Simulation summary

MgFeGaO4 [P4122] by r2SCAN+U => volume 10.3 Å3/atom
Tb2Zn2Ga3(111) [Cmcm, #63] by r2SCAN meta-GGA => vacuum work function 3.78 eV
CaAl2S4 [Fddd, #70] by HSE06 hybrid DFT => calculated band gap Eg 4.59 eV; vs experimental value: band gap = 4.83 eV (single crystal, 13 K, optical absorption)
ordered Ge0.1875Si0.8125 [P1, #1], Cd_Ge by the study of a defect (r2SCAN, against HSE06's band edges) => defect formation energy for a midgap Fermi level, minimized over the allowed atomic chemical potentials 2.33 eV
cubic Na3PSe4 by DD-r2SCANH with spin-orbit coupling => DD-r²SCANH Eg(min. direct) − Eg(fundamental) 0.00 eV
ZnBe2Se3 [Cc, #9] by G0W0 with the Wannier-Mott model (from r2SCAN) (remark: with the binding by the Wannier-Mott model) => lowest direct exciton energy (G0W0+BSE) 4.30 eV
AgCd2GaSe4(11-1) [Cm, #8] by r2SCAN+rVV10 => γ_surf 0.37 J/m²
AgGaSe2(001) [P-4m2, #115] by r2SCAN+rVV10 => γ_surf 0.48 J/m²
InVO4(011) [Cmcm, #63] by r2SCAN meta-GGA => r2SCAN energy change on adsorption of H2 without dissociation -0.18 eV
hexagonal YGaO3 [P63cm, #185] by r2SCAN+rVV10 => heat of formation -3.04 eV atom⁻¹
CuC6O2NH4 [P21/c] by derived from HSE06, and from the study of self-trapping (r2SCAN+rVV10, with the carrier's self-interaction removed), with any spin-orbit correction => calculated Eg (incl. any SOC shift) − STH level depth 1.90 eV
Ge2Te3 [P-31m, #162] by r2SCAN+D4 => volume 34.3 Å3/atom
Rb2CeTe3O12 [R-3m] by r2SCAN meta-GGA => volume 16.2 Å3/atom
SrMg40Zn7N32 [Imm2] by r2SCANh => net spin moment 0.00 μB/atom
Hf3C2N [P-3m1, #164], H_i by r2SCAN meta-GGA => Eb of one added H atom -1.45 eV, volume change on inserting one H atom 2.7 Å^3, M_tot(host cell + one H atom) − M_tot(host cell) 0.00 Bohr magnetons
LiCa7V8O16 [C2/m, #12] by r2SCAN meta-GGA => elastic shear modulus 96 GPa, Young's modulus 237 GPa
Lu2Ni3Si [P63/mmc, #194] by r2SCAN meta-GGA => heat of formation -0.67 eV atom⁻¹
NaCo3O6 [C2, #5] by r2SCAN+U => elastic shear modulus 42 GPa, Young's modulus 107 GPa
Zr4SiN2(131) [Cmcm, #63] by r2SCAN meta-GGA => γ_surf 1.84 J/m²
La2RhAu [P21/m, #11] by r2SCAN meta-GGA => net spin moment 0.00 μB/atom
Sc2HfN2(01-15) [R-3m, #166] by r2SCAN meta-GGA => vacuum work function 2.92 eV
ordered Mg0.75Cd0.25Se [I-42m, #121] by r2SCAN+rVV10 => net spin moment 0.00 μB/atom
Cu6VWSe8 [F-43m, #216] by r2SCAN+rVV10 => bulk modulus B0 41 GPa
NaDyW2O8 [I-4], neutral W vacancy by r2SCAN meta-GGA (remark: 4f moments left out) => ΔM_tot per vacancy 0.00 Bohr magnetons
CrSnAsO6 [P312, #149] by r2SCAN+U => volume 10.2 Å3/atom
Ag5GeO4 [P21/c] by the study of doping limits (r2SCAN, against HSE06's band edges) => n-type doping limit (E_CBM − EF) 0.02 eV
columbite FeNb2O6 by HSE06 hybrid DFT => calculated smallest direct gap 2.00 eV; vs experimental value: band gap = 2.08 eV (columbite, Fe2+ to Nb5+ charge transfer)
TiNb2B4(001) [Immm, #71] by r2SCAN meta-GGA => γ_surf 3.45 J/m²
Fe2CoSn [F-43m, #216] by r2SCAN meta-GGA => net spin moment 1.59 μB/atom
Nd3NSe3 [Pnma, #62] by GW (G₀W₀@r2SCAN) (remark: 4f levels left out) => calculated band gap Eg 2.14 eV
AgTe5 [Cmcm] by r2SCAN+rVV10 => volume 29.4 Å3/atom
NiIr2 [I4/mmm, #139] by r2SCAN meta-GGA => mean energy for a set of vacant lattice sites 1.83 eV